| Formula | Space group | Case | Theory | Result | experiment |
|---|---|---|---|---|---|
| ordered Ga0.25Al0.75N | P-43m, #215 | +1.5% (001) biaxial strain, out-of-plane dimension fixed | HSE06 | theoretical band gap 4.53 eV | Ga0.25Al0.75N (alloy, P63mc): band gap = 5.2 eV (film, doped, 295 K, photoluminescence) |
| NbIrPb | F-43m, #216 | - | RPA@r2SCAN | formation energy -0.22 eV per atom | - |